HSE06 predicts that trisodium orthoborate [Pmmn] has a volume of 12.7 Å^3/atom. In experiments on Na3BO3 (P21/c), the volume is 12.18 Å³/atom (diffraction).

r2SCAN predicts that VRh₄Pt₄ intermetallic [I4/mmm] has a volume of 14.3 Å^3/atom.

r²SCAN+rVV10 predicts that scandium titanium chloride (ScTi₆Cl₁₆) [P3̄m1] has a volume of 21.1 Å^3/atom.

r²SCAN+U gives lithium cobalt dioxide [I4̄2d] a volume of 10.8 Å^3/atom. In the lab, LiCoO2 (R-3m) shows a volume of 8.04 Å³/atom (298 K, diffraction).

r²SCANh gives chalcopyrite LiInSe2 [I-42d] a volume of 26.2 Å^3/atom.

r2SCAN gives TiRe₂Al intermetallic [Fm3̄m] a volume of 14.6 Å^3/atom.

PBE gives rubidium platinum sulfide (RbPt₂S₃) [R3̄m] a volume of 25.4 Å^3/atom.

PBE gives Ti4MoAl3 [Im-3m] a volume of 16.1 Å^3/atom.

r²SCAN+U predicts that Cr3WO8 [Immm] has a volume of 10.2 Å^3/atom.

r2SCAN gives titanium cobalt silicide (TiCo₅Si₂) [P4/mmm] a volume of 11.2 Å^3/atom.

PBE gives SiNH [Pca21] a volume of 14.2 Å^3/atom.

r2SCAN gives Ca6Ni7 [R-3m] a volume of 18.8 Å^3/atom.

r²SCAN+rVV10 predicts that K2Mn4GeTe3 [Amm2] has a volume of 27.4 Å^3/atom.

HSE06 gives tetragonal AISe a volume of 28.3 Å^3/atom. In experiments on it, the volume is 27.27 Å³/atom (diffraction).

PBE predicts that sodium actinium telluride (NaAcTe₂) [Fm3̄m] has a volume of 32.4 Å^3/atom.

r2SCAN predicts that Be2P3O6F7 [R32] has a volume of 19.1 Å^3/atom.

r²SCAN+U predicts that Ba3FeO5 [Fmmm] has a volume of 17.3 Å^3/atom.

r2SCAN gives Li₂Rb₂SiO₄ [P1̄] a volume of 14.2 Å^3/atom.

PBE gives barium bismuth fluoride (BaBiF₅) [C2/c] a volume of 16.5 Å^3/atom.

r2SCAN predicts that potassium cobalt hydride (K₄CoH₆) [Im3̄m] has a volume of 20.8 Å^3/atom.

HSE06 gives titanium(IV) oxide [C2] a volume of 19.2 Å^3/atom. When TiO2 (P42/mnm) is measured, the volume is 10.40 Å³/atom (diffraction).

r2SCAN gives cesium neptunium oxide (Cs₂Np₂O₇) [I4/mmm] a volume of 19.2 Å^3/atom.

r²SCAN+rVV10 predicts that chromium thiochloride [Pmmn] has a volume of 19.9 Å^3/atom.

r2SCAN gives iron chromium oxide (Fe₃CrO₆) [Cm] a volume of 10.8 Å^3/atom.

PBE gives Li2NiMnO4 [P2/c] a volume of 8.8 Å^3/atom.

r2SCAN gives chromium niobium fluoride (CrNbF₆) [I4/mmm] a volume of 17.1 Å^3/atom. In experiments on it, the volume is 16.22 Å³/atom (293 K, diffraction).

r²SCAN+rVV10 gives Ac3BiTe6 [R-3c] a volume of 36.3 Å^3/atom.

r2SCAN gives LaRu₃Ga₂ intermetallic [P6/mmm] (NSP calculation) a volume of 17.5 Å^3/atom.

r²SCAN+rVV10 gives KCd4Sb3 [R-3m] a volume of 30.4 Å^3/atom.

PBE predicts that terbium beryllium silicide (TbBeSi₂) [Cmcm] has a volume of 16.5 Å^3/atom.

r2SCAN gives ytterbium zirconium oxide (YbZr₂O₅) [Cmcm] a volume of 14.8 Å^3/atom.

r2SCAN gives Eu5Nb4MoO20 [C2/c] a volume of 13.1 Å^3/atom.